Simulation summary

Ca3SrNb2O9 in P-3m1 by MACE-MPA-0 (machine-learned potential) => volume 16 A^3/atom
Ti3MoAl8 in Imm2, -1% uniaxial strain along [100] by EAM (force field) => volume 17 A^3/atom
Au3CuSn4 in P2/m, +1.5% uniaxial strain parallel to [001] by PET-OMat-S (machine-learned potential) => volume 23 A^3/atom
LaFeSi in P4/nmm by GGA-PBEsol => volume 19 A^3/atom
ZrTi3O8 in Cmmm by GFN1-xTB (tight binding) => volume 10 A^3/atom
ordered Si0.5Ge0.5 in R-3m by GGA-PBEsol => volume 21 A^3/atom
Ag2InScO4 in P-3m1 by GGA-PBEsol => volume 14 A^3/atom
Li4AgInGe2 in R-3m by GGA-PBEsol => volume 16 A^3/atom
MgCdSe2 in I-42d by DFT-LDA => volume 26 A^3/atom
FeBi2SnO6 in R3 by SevenNet-0 (machine-learned potential) => volume 14 A^3/atom
ordered Ga0.5In0.25Al0.25P in P3m1, P3m1-ordered, unlike-pair fraction 20% by GFN1-xTB (tight binding) => volume 23 A^3/atom
Ta2O5 in Cmmm by DFT-LDA => volume 14 A^3/atom; vs measured: Ta2O5 (Pmmm): volume 12.73 Å³/atom (diffraction)
GeHf3O8 in Cmmm by PET-OMat-S (machine-learned potential) => volume 12 A^3/atom
Ru5Ni3Ge4 in Pmm2 by SevenNet-l3i5 (machine-learned potential) => volume 13 A^3/atom
SnGe2O6 in C2/c, (001) biaxial strain, ε = +0.5% by rigid-ion Morse (force field) => volume 14 A^3/atom
CdZn2S3 in I-4m2, (001) biaxial strain, ε = +1% by PET-OMat-S (machine-learned potential) => volume 22 A^3/atom
ordered Ta0.5Nb0.5WCN in Pmm2 by MACE-MPA-0 (machine-learned potential) => volume 11 A^3/atom
ordered Ge0.25Si0.75O2 in C2, (001) biaxial strain, ε = -2.25% by SevenNet-0+D3(BJ) (machine-learned potential) => volume 13 A^3/atom
TiFeO4 in C222, +1.5% uniaxial strain along [110] by GGA-PBEsol => volume 11 A^3/atom
Ga7P5As2 in R3m, (10-10) biaxial strain, ε = +3% by revPBE+D3 => volume 23 A^3/atom
strontium stannate (SrSnO3) in R-3 by GGA-PBEsol => volume 15 A^3/atom; vs measured: SrSnO3 (Pnma): volume 13.13 Å³/atom (diffraction)
TaSbO5 in I4mm, at 12 GPa by MACE-MPA-0 (machine-learned potential) => volume 17 A^3/atom
LaVCuGe in Pnma by GGA-PBE => volume 20 A^3/atom
ordered ZnS0.5Se0.5 in R3m, +0.8% uniaxial strain parallel to [0001] by SevenNet-0 (machine-learned potential) => volume 22 A^3/atom
In4GaAlN6 in P3m1, +2% uniaxial strain parallel to [11-20] by GFN1-xTB (tight binding) => volume 16 A^3/atom
ordered Ga0.5Al0.25In0.25As0.75Sb0.25 in Pmm2, (010) biaxial strain, ε = -4.5% by MACE-MPA-0 (machine-learned potential) => volume 25 A^3/atom
KCaZrTaO6 in F-43m, under 4 GPa by SevenNet-l3i5 (machine-learned potential) => volume 13 A^3/atom
Be3ZnO3Se in Pm, -0.75% uniaxial strain parallel to [100] by SevenNet-0+D3(BJ) (machine-learned potential) => volume 11 A^3/atom
KNi2F7 in Cmmm by PBE+U => volume 12 A^3/atom
CsCl-type cobalt aluminide, under 3 GPa by MEAM (force field) => volume 11 A^3/atom
A15 triniobium tin in Pm-3n by r²SCAN => volume 19 A^3/atom; vs measured: volume 18.64 Å³/atom (diffraction)
PdSn in Pm-3m by PET-OMat-S (machine-learned potential) => volume 19 A^3/atom; vs measured: PdSn (Pnma): volume 18.74 Å³/atom (diffraction)